DFT results

formula & space group & system & method & ΔH$_{f}$ [eV per atom] & experiment \\
\hline
Ruddlesden-Popper distrontium titanate & - & - & HSE06 & -3.16 & formation enthalpy -2288 kJ/mol, or -3.387 eV/atom (298 K, Kubaschewski's thermochemical tables) \\
Ba$_{4}$P$_{2}$S & I$\bar{4}$2d & - & r2SCAN+rVV10 & -1.63 & - \\
copper beryllium titanium telluride Cu$_{2}$BeTiTe$_{4}$ & P$\bar{4}$2m & - & HSE06 & -0.53 & - \\
magnesium zinc oxide Mg$_{5}$Zn$_{2}$O$_{7}$ & C2/m & - & HSE06 & -2.41 & - \\
ThCoNiGa2 & P4/nmm & - & LDA & -0.57 & - \\
Rb4NaLi3O4 & P-42m & - & r2SCAN & -1.39 & - \\
tungsten sulfide W$_{9}$S$_{16}$ & Cmcm & - & r2SCAN+rVV10 & -0.75 & - \\
intermetallic Li$_{4}$PtAg$_{4}$Sn$_{3}$ & P31m & - & r2SCAN & -0.33 & - \\
zirconium ruthenium carbide ZrRu$_{3}$C & Pm$\bar{3}$m & - & HSE06 & -0.52 & - \\
strontium copper nitride SrCuN & P4/mmm & - & r2SCAN+rVV10 & -0.49 & - \\
LaRu2SnN & Cmcm & - & r2SCAN & -0.56 & - \\
intermetallic Ti$_{2}$Pt$_{3}$AuAl$_{14}$ & I4mm & - & r2SCAN & -0.67 & - \\
Cs2CaSiO4 & Pca21 & - & r2SCAN & -2.67 & - \\
Ba$_{6}$Mo$_{5}$O$_{20}$(BO$_{3}$) & P$\bar{1}$ & - & r2SCANh & -2.69 & - \\
Y$_{17}$Ga$_{6}$CmO$_{36}$ & Cm & - & r2SCAN & -3.43 & - \\
lead platinum iridium oxide Pb$_{4}$PtIr$_{3}$O$_{14}$ & Pmna & - & r2SCAN & -1.06 & - \\
Ni$_{8}$Zn$_{2}$Si$_{14}$H & Imm2 & no spin & r2SCAN & -0.31 & - \\
In$_{6}$S$_{7}$ (hexaindium heptasulfide) & P2$_{1}$/m & - & HSE06 & -0.62 & - \\
potassium iridium sulfide KIrS$_{2}$ & P$\bar{3}$m1 & - & r2SCAN & -0.87 & - \\
Li$_{2}$CuPSe$_{4}$ & I$\bar{4}$ & - & r2SCAN & -0.67 & - \\
calcium magnesium nitride Ca$_{5}$Mg$_{4}$N$_{6}$ & C2/m & - & r2SCAN & -0.94 & - \\
Ta$_{4}$Nb$_{4}$Ge$_{3}$C$_{6}$ & P$\bar{6}$m2 & - & r2SCAN & -0.57 & - \\
lithium yttrium sulfide LiYS$_{2}$ & Pmmn & - & r2SCAN+rVV10 & -2.12 & - \\
cadmium zinc beryllium selenide Cd$_{2}$ZnBeSe$_{4}$ & I$\bar{4}$ & - & r2SCAN & -0.81 & - \\
Mg2PtAl & P63/mmc & - & r2SCAN & -0.76 & - \\
ThSiC$_{2}$ & P2$_{1}$/c & - & r2SCAN & -0.29 & - \\
MgCuTeSe3O10 & P1, triclinic & - & r2SCAN+rVV10 & -1.16 & - \\
erbium manganese aluminum oxide Er$_{8}$MnAl$_{7}$O$_{24}$ & P$\bar{1}$ & - & r2SCAN0 & -3.68 & - \\
intermetallic ErPt & P6$_{3}$/mmc & - & r2SCAN & -1.39 & ErPt (Pnma): formation enthalpy -237 kJ/mol (powder, direct synthesis calorimetry) \\
intermetallic Lu$_{5}$Pt$_{9}$ZnSn$_{4}$ & I$\bar{4}$ & - & r2SCAN & -0.98 & - \\
lead lutetium yttrium oxide PbLu$_{6}$Y$_{5}$O$_{18}$ & Pm & - & r2SCAN & -3.55 & - \\
Ca$_{4}$GeSe$_{5}$ & P2$_{1}$/m & - & r2SCAN+rVV10 & -1.89 & - \\